First-principles data

GGA-PBE predicts that CdZnSn2Sb4 (I-4) (-1% uniaxial strain along [100]) has a V/N of 34.3 Å3/atom.

PBE+U gives Pb₂HfTiO₆ (Fm3̄m, No. 225) ((001)-plane biaxial strain: +1.5%) a V/N of 13.9 Å3/atom.

PET-OMat-S+D3(BJ) (machine-learned potential) predicts that HfZr₂TiO₈ (P4̄2m, No. 111) ((001)-plane biaxial strain: +1.5%) has a V/N of 11.1 Å3/atom.

MACE-MPA-0 (machine-learned potential) predicts that InAlN₂ (P4/mmm, No. 123) has a V/N of 11.0 Å3/atom.

As measured, TiC (Fm-3m) has a volume of 10.13 Å³/atom (diffraction). LDA gives TiC (P6₃mc, No. 186) a V/N of 11.2 Å3/atom.

LDA predicts that TlNaO (P4/nmm, No. 129) has a V/N of 18.9 Å3/atom.

MACE-MPA-0 (machine-learned potential) predicts that Ba₂ScBiO₆ (P4/mmm, No. 123) has a V/N of 15.5 Å3/atom.

GGA-PBEsol predicts that ScIn₃N₄ (P3m1, No. 156) has a V/N of 15.1 Å3/atom.

PET-OMAD-S (machine-learned potential) predicts that C14 YOs2 (P63/mmc) (-1.5% biaxial strain in the (0001) plane) has a V/N of 17.3 Å3/atom.

PET-MAD-S 1.6 (machine-learned potential) predicts that Ti₄CN₃ (Pmmm, No. 47) ((010)-plane biaxial strain: -2%) has a V/N of 9.4 Å3/atom.

GGA-PBEsol gives VPtSi (F-43m) a V/N of 16.0 Å3/atom.

GFN1-xTB (tight binding) gives Ga3P2As (I-4m2) a V/N of 23.0 Å3/atom.

GGA-PBEsol gives Zn₃SeTe₂ (I4̄m2, No. 119) a V/N of 26.0 Å3/atom.

In the lab, unstrained InP (F-43m) shows a volume of 25.27 Å³/atom (diffraction). PET-OMat-S+D3(BJ) (machine-learned potential) predicts that zinc-blende InP ((001)-plane biaxial strain: -2%) has a V/N of 25.1 Å3/atom.

rev-vdW-DF2 predicts that ZnSnO2 (P4mm) has a V/N of 17.3 Å3/atom.

MACE-MPA-0 (machine-learned potential) gives CoAg (R-3m) a V/N of 14.6 Å3/atom.

GGA-PBEsol predicts that TaNbAl₆ (C2/m, No. 12) (under an applied pressure of 8 GPa) has a V/N of 14.8 Å3/atom.

PET-OMat-S (machine-learned potential) gives AlNbO4 (Cmmm) a V/N of 10.7 Å3/atom.

PBE+D3(BJ) gives 2H-SnS₂ (P3̄m1, No. 164) ((0001)-plane biaxial strain: +1.6%) a V/N of 22.9 Å3/atom.

PET-MAD-S 1.6 (machine-learned potential) predicts that Ta4Nb3C7 (R-3m) (+1.5% biaxial strain in the (0001) plane) has a V/N of 11.4 Å3/atom.

GGA-PBE predicts that Cr₃FeSi₄ (R3, No. 146) ((0001)-plane biaxial strain: +3.6%) has a V/N of 12.5 Å3/atom.

GGA-PBE predicts that Au₂AgIn (Pmm2, No. 25) has a V/N of 19.0 Å3/atom.

GGA-PBE predicts that Ge₅C₃ (P4̄3m, No. 215) (+1% uniaxial strain parallel to [001]) has a V/N of 14.9 Å3/atom.

GGA-PBEsol gives YSbTe4 (P-6m2) (at 1.5 GPa) a V/N of 30.9 Å3/atom.